| crystal | symmetry | system | functional | remark | result | lab value |
|---|---|---|---|---|---|---|
| monoclinic SnSi$_{3}$ | Cm | - | DFT (PBEsol) | - | volume 23 Å³/atom | - |
| tetragonal MoVIr$_{2}$ | P4/mmm | - | optB86b-vdW | - | density of states within about 0.2 eV of the Fermi level 0.918 states/eV per atom; mean Fermi velocity 4.441 10⁵ m/s | - |
| Ag2ZnSnS4 | I-42m | +1.5% biaxial strain in the (001) plane | evGW@r²SCAN | - | calculated band gap 1.4 eV | - |
| rhombohedral cesium hydrogen sulfide | R3m | - | r2SCAN meta-GGA | - | volume 31 Å³/atom | - |
| monoclinic TiAl$_{6}$ | C2/m | - | r2SCAN meta-GGA | - | volume 16 Å³/atom | - |
| tetragonal ZnPd$_{3}$ | I4/mmm | - | PBEsol+DMFT | - | largest lasting moment of a d shell in the paramagnet 0.026 μB; largest instantaneous moment of a d shell 0.579 μB; mass enhancement of the quasiparticles 1.043 | - |
| orthorhombic aluminum tetraoxycarbide | Cmc2$_{1}$ | uniaxially strained by -1% along [010] | DFT (PBEsol) | without LO-TO splitting | highest zone-center phonon frequency 895 cm-1 | - |
| TaTiHf2Nb2Si4 | P2/m | - | PET-OMat-S (machine-learned potential) | - | volume 17 Å³/atom | - |
| Mg3NiO4 | Pm-3m | - | HSE06 hybrid DFT | - | net magnetic moment 0.0 μB/atom | - |
| tetragonal TaAg$_{2}$Cu$_{3}$ | P4mm | - | r2SCAN meta-GGA | - | lattice constant a 2.810 Å; lattice constant c 11.00 Å; density 11.23 g/cm³; mean distance to the nearest neighbour 2.619 Å; shortest distance from Ag to its first shell of neighbours 2.702 Å; longest distance from Ag to its first shell of neighbours 3.273 Å | - |
| trigonal MgCd$_{3}$S$_{4}$ | P3m1 | uniaxially strained by +3% along [0001] | PET-OMAD-S+D3(BJ) (machine-learned potential) | - | volume 24 Å³/atom | - |
| orthorhombic tin monoselenide | Fmm2 | - | DFT-LDA | - | density of states within about 0.2 eV of the Fermi level 0.056 states/eV per atom | - |
| orthorhombic Sc$_{4}$Zn$_{3}$CdSn$_{4}$ | Imm2 | - | HSEsol | - | volume 20 Å³/atom | - |
| tetragonal LaO$_{2}$ | I4$_{1}$/amd | - | AM05 | - | density of states within about 0.2 eV of the Fermi level 1.577 states/eV per atom | - |
| FeNi2Te4 | C2/m | - | r2SCAN meta-GGA | - | shortest distance from Te to its first shell of neighbours 2.540 Å; longest distance from Te to its first shell of neighbours 2.713 Å | - |
| tetragonal Ni$_{4}$Mg$_{2}$In$_{5}$Sn | P-42m | - | HISS | - | calculated band gap 0.0 eV | - |
| trigonal Hf$_{2}$S$_{3}$Se | P-3m1 | - | rVV10 | - | volume 24 Å³/atom | - |
| orthorhombic tantalum disilicide | Cmcm | - | HSE06 hybrid DFT | - | volume 15 Å³/atom | TaSi2 (P6422): volume 14.47 Å³/atom (diffraction) |
| Ru2CuNi | P4mm | on the lattice of Ru2PtNi | r2SCAN meta-GGA | - | mean distance to the nearest neighbour 2.601 Å; mean distance from the Cu site to its 12 nearest neighbours 2.668 Å | - |
| tetragonal AgIn$_{5}$Te$_{8}$ | P-42m | - | PET-MAD-S 1.6 (machine-learned potential) | - | formation energy -0.5 eV/atom | formation enthalpy -507 kJ/mol (at 298 K, by electromotive force measurements) |
| tetragonal Rb$_{2}$CdF$_{2}$I$_{2}$ | I4/mmm | - | DFT (PBEsol) | - | mean electron effective mass 0.37 m_e | - |
| orthorhombic BaMnN$_{3}$ | Cmcm | - | r2SCAN meta-GGA | - | lattice constant a 4.163 Å; lattice constant b 12.46 Å; lattice constant c 5.645 Å; density 5.312 g/cm³; mean distance to the nearest neighbour 1.778 Å | - |
| monoclinic Sc$_{4}$ZrTi$_{3}$In$_{4}$ | C2/m | - | DFT (PBEsol) | - | formation energy -0.3 eV/atom | - |
| hexagonal Ir$_{2}$Si | P-62m | - | PET-OMat-S (machine-learned potential) | without LO-TO splitting | highest zone-center phonon frequency 443 cm-1 | - |